SevenNet-0 (machine-learned potential) run on KBiTi2O6 (space group I-42m) finished: volume = 12.1 Å³ per atom
DFT (r2SCAN) run on PdCo (space group P6̄m2) finished: volume = 13.1 Å³ per atom
r2SCAN+D4 run on CaF2 (space group Pnnm) finished: volume = 15.7 Å³ per atom [lab value: CaF2 (Fm-3m): volume 13.58 Å³/atom (diffraction)]
DFT (PBE) run on AlScN₂ (space group P3m1), pressure: 8 GPa finished: volume = 12.0 Å³ per atom
rev-vdW-DF2 run on NbCrS₂Se₂ (space group P2/m) finished: volume = 19.5 Å³ per atom
PET-OMat-S (machine-learned potential) run on Ti₃HfO₈ (space group Cmmm) finished: volume = 11.2 Å³ per atom
PET-MAD-S 1.6 (machine-learned potential) run on WTaGe₂Si₂ (space group C2/m), +2% isotropic strain within the (010) plane finished: volume = 15.1 Å³ per atom
WC run on L12-ordered Au₃Ag finished: volume = 17.0 Å³ per atom